With r2SCAN, we obtain for cubic Ba2TiGeO6 (Fm-3m, no. 225) a calculated density of 6.61 g/cm^3, a decomposition energy (negative if stable) of 71 meV per atom and a cohesive energy Ec of 5.85 eV per atom.
Calculations on tetragonal AcTc2Si2 (I4/mmm, no. 139) with isotropic Eliashberg theory in PBEsol yield an isotropic Eliashberg Tc of 2.6 K.
Calculations on inverse perovskite lithium barium fluoride with r2SCAN+rVV10 yield a calculated band-gap energy of 7.37 eV. In experiments on LiBaF3 (Pm-3m), the band gap is 9.8 eV.
With r2SCAN+rVV10, we obtain for tetragonal CaOs2Si2 (I4/mmm, no. 139) a magnetic moment per atom of 0.00 Bohr magnetons per atom.
With phonons alone in r2SCAN, at 300 K, we obtain for cubic MgCu4In (F-43m, no. 216) an electron MFP at 300 K from r²SCAN of 10.8 nm.
Calculations on SrCaPb2S4 (P4/nmm) with r2SCAN yield a calculated direct gap Eg^dir of 1.54 eV.
With r2SCAN+U+rVV10, we obtain for hexagonal CsMnBr3 (cesium manganese bromide) (P63/mmc, no. 194) a minimum VB1–VB2 splitting over states near the VBM of 0.00 eV, a mh* along the lightest direction of 2.45 m_e, a largest principal effective mass of holes of 11.29 m_e and an energy separation to the next band at the valence band maximum of 0.07 eV.
Calculations on Sr2Pt2Al (Immm) with PBEsol yield an electrical resistivity of a square nanowire 8 nm wide at 300 K of 18.0 μΩ cm.
With optB86b-vdW, we obtain for orthorhombic TlIn2Br3 (Cmcm, no. 63) a magnetic moment per atom of 0.00 Bohr magnetons per atom.
Calculations on orthorhombic LuSeBr (Pmmn, no. 59) with r2SCAN+D4 yield an electron effective mass m* of 0.72 m_e.
Calculations on trigonal ordered K0.5Li0.5ZnBi (P-3m1, no. 164) with HSE06 yield a calculated band-gap energy of 0.00 eV.
With r2SCAN, we obtain for cubic SrBe3P3 (Pm-3n, no. 223) a volume of 16.5 Å3/atom.
With r2SCAN, we obtain for V2CS (P63/mmc) a formation energy from the elements of -0.85 eV per atom.
With r2SCAN, we obtain for cubic Pt4CuAl7 (P-43m, no. 215) a formation energy from the elements of -0.84 eV per atom.
With r2SCAN, we obtain for cubic Tl2HfF6 (F-43m, no. 216) (remark: without LO-TO splitting) a top zone-centre optical mode of 603 cm-1.
Calculations on Ru2AlB2 (Cmmm) (no spin) with r2SCAN yield a formation energy from the elements of -0.38 eV per atom.
Calculations on trigonal MgSnGeTe3 (P3m1, no. 156) with r2SCAN+rVV10 yield a min ω_opt(Γ) of 5 cm-1 and a highest Γ-point phonon frequency including LO–TO splitting of 239 cm-1.
Calculations on triclinic La2Ni2I (P-1, no. 2) with r2SCAN yield a resistivity ρ at 300 K of 136.3 μΩ cm.
With HSE06, we obtain for orthorhombic BPS4 (boron thiophosphate) (I222, no. 23) a calculated direct gap Eg^dir of 3.16 eV. Experiment gives BPS4 (alloy, Ibam) a band gap of 3.3 eV (UV-vis-NIR spectroscopy).
With r2SCAN, we obtain for LiSnP (P63mc) an optical dielectric constant of 10.62.
With r2SCAN, of the electrons alone, at long wavelengths, we obtain for ZrNI (I-4m2) an optical anisotropy Δn of 0.315 and an optical index n of 2.434.
Calculations on tetragonal LuMgSn (I4/mmm, no. 139) with r2SCAN+rVV10 yield a calculated band-gap energy of 0.00 eV.
With r2SCAN+rVV10, we obtain for epsilon-iron oxyhydroxide (Pmn21, no. 31) a potential well depth ΔE of the polar state of 31.2 meV per atom and a polarisation reversal barrier of 31.2 meV per atom.
With PBEsol, we obtain for YPdBe3 (I4mm) a magnetic moment per atom of 0.00 Bohr magnetons per atom.